Calculated properties

| compound | space group | case | functional | calculated electronic band gap [eV] | observed |
|---|---|---|---|---|---|
| ordered K2Zn0.5Cd1.5O3 | No. 1 | - | HSE06 | 2.18 | - |
| LaSO | Cmce | (110) surface, 8.0 Å film | BLYP+D3(BJ) | 2.06 | LaSO (Cmce): optical gap = 2.56 eV (the onset of absorption within the sulphur pairs, at an unstated temperature, by diffuse reflectance, on a powder) |